First-principles data

We ran rVV10 on a neutral W vacancy in TaWS4 (P-6m2) (24-atom cell, from the pure elements) (remark: doubtful: it includes the strain energy of another functional's geometry) and found that its formation energy is 5.57 eV.

We ran r2SCAN on a (110)-oriented tetragonal ordered Mg0.75Zn0.25O surface (P4/mmm) (t_film = 10.6 Å) (remark: doubtful: it includes the strain energy of another functional's geometry) and found that its specific surface energy is 1.02 J/m2.

When the (100) surface plane of tetragonal gallium antimonide (GaSb) (I-4m2) (t_film = 13.9 Å) is calculated with PET-OMat-S (machine-learned potential), the specific surface energy is 0.25 J/m2.

When a neutral Hf vacancy (site 2 of 3) in ScHf3Al12 (P4mm) (32-atom cell) is calculated with PBE, the average outward breathing displacement of the defect's nearest neighbours is -0.030 Å and the maximum displacement of a host atom from its unrelaxed position is 0.159 Å.

When a (100)-oriented orthorhombic SnSi2CGe2 surface (Imm2) (t_film = 7.2 Å) is calculated with PBEsol, the average nearest-neighbor distance ⟨d_NN⟩ is 2.183 Å, the extent of the slab's atomic coordinates along the surface normal is 6.436 Å and the minimum interatomic distance is 1.826 Å.

We ran r2SCAN+D3(BJ) on a (001)-oriented rock-salt GeC surface (t_film = 6.5 Å) and found that its DOS within ~0.2 eV of E_F is 0.422 states/eV per atom.

We ran MACE-MPA-0 (machine-learned potential) on rhombohedral scandium zinc aluminum oxide (ScZnAlO4) (R3m) and found that its Hill-averaged shear modulus G_H is 67.24 GPa, its Young's modulus (Voigt–Reuss–Hill average) is 178.4 GPa, its elastic stiffness coefficient c11 is 270.1 GPa, its elastic stiffness coefficient c12 is 125.0 GPa, its elastic stiffness coefficient c13 is 118.9 GPa and its elastic stiffness coefficient c33 is 276.3 GPa.

When a neutral O vacancy (site 1 of 2) in hexagonal lithium oxide (LiO) (P-62m) (36-site supercell, μ_Li at the Li-rich limit) is calculated with MACE-MPA-0 (machine-learned potential), the formation energy is -2.18 eV.

We ran PBE on a (100)-oriented orthorhombic NiPdGeSi surface (Pmn2_1) (t_film = 10.0 Å) and found that its specific surface energy is 1.25 J/m2.

When cubic molybdenum cobalt silicide (MoCoSi) (F-43m) is calculated with PET-OMat-S (machine-learned potential), the cell volume per atom is 14.2 Å^3/atom.

We ran PBEsol on the (110) surface of NbNO (I41md) (4.2 Å film) and found that its calculated band gap E_g is 1.02 eV. When NbNO (P21/c) is measured, the optical gap is 2.1 eV (at an unstated temperature, on a film).

When hexagonal Ir-Pt compound Ir3Pt (P6_3/mmc) is calculated with LDA, the DOS within ~0.2 eV of E_F is 1.517 states/eV per atom.

We ran PBEsol on the (100) surface plane of tetragonal strontium palladium germanide (SrPd2Ge2) (I4/mmm) (t_film = 6.5 Å) and found that its average nearest-neighbor distance ⟨d_NN⟩ is 2.604 Å, its extent of the slab's atomic coordinates along the surface normal is 4.497 Å and its minimum interatomic distance is 2.413 Å.

When a (11-20)-oriented CuPt-ordered Al0.5Ga0.5As surface (R3m) (t_film = 8.0 Å) is calculated with HSE06@PBE, the calculated band gap E_g is 1.67 eV.

When a (010)-oriented monoclinic Ti-Ta-Al compound TiTaAl6 surface (C2/m) (t_film = 7.6 Å) is calculated with PBEsol, the DOS within ~0.2 eV of E_F is 0.636 states/eV per atom.

We ran PBE on a Sn-for-Zn substitution in tetragonal Pd-Zn-Al compound PdZnAl4 (I422) (1 of 4 replaced) and found that its DOS within ~0.4 eV of E_F is 0.323 states/eV per atom.